Computed values

[DFT-PBEsol] Ag3Cu7 [C2/m, monoclinic]: cell volume per atom = 13 Å³ per atom
[DFT-PBEsol] perovskite KYbF3: cell volume per atom = 16 Å³ per atom
[MACE-MPA-0 (machine-learned potential)] Pb2SnHf3O9 [P4/mmm, tetragonal]: cell volume per atom = 14 Å³ per atom
[DFT-PBEsol] Ca2PtO4 [Cmmm, orthorhombic], under 6 GPa pressure: cell volume per atom = 14 Å³ per atom
[PET-OMAD-S (machine-learned potential)] Ag4Al3 [I4mm]: cell volume per atom = 16 Å³ per atom
[DFT-PBEsol] TaMnCoAl [F-43m, cubic], (110) plane strained biaxially by +2.4%: cell volume per atom = 13 Å³ per atom
[DFT-r2SCAN] KAcFeH6 [P3m1, trigonal]: cell volume per atom = 11 Å³ per atom
[r2SCAN+D3(BJ)] stannous oxide [Pmn2_1, orthorhombic], (100) plane strained biaxially by -0.5%: cell volume per atom = 19 Å³ per atom; vs observed: unstrained SnO (P4/nmm): volume = 17.48 Å³/atom (diffraction)
[DFT-PBEsol] ZrCuAl [Imma, orthorhombic]: cell volume per atom = 16 Å³ per atom
[DFT-r2SCAN] TiTaMo5 [Fmm2, orthorhombic]: cell volume per atom = 16 Å³ per atom
[DFT-PBEsol] TiGeO4 [I-4]: cell volume per atom = 21 Å³ per atom
[SevenNet-l3i5 (machine-learned potential)] CuAuSn [I4/mmm, tetragonal], +3.6% uniaxial deformation along [100]: cell volume per atom = 19 Å³ per atom
[DFT-PBEsol] Co4PtPd4 [I4/mmm, tetragonal]: cell volume per atom = 13 Å³ per atom
[HSE06+D3] C6H2Cl2O4 [P2_1/c, monoclinic], (001) plane strained biaxially by -2%: cell volume per atom = 13 Å³ per atom; vs observed: unstrained C6H2Cl2O4 (P21/c): volume = 12.31 Å³/atom (100 K, diffraction)
[DFT-PBEsol] RbSbV2O6 [I-42m], at 9 GPa (remark: doubtful): cell volume per atom = 11 Å³ per atom
[DFT-HSE06] wurtzite ZnTe [P63mc], -1.6% biaxial strain in the (10-10) plane: cell volume per atom = 28 Å³ per atom; vs observed: unstrained ZnTe (P63mc): volume = 27.59 Å³/atom (diffraction)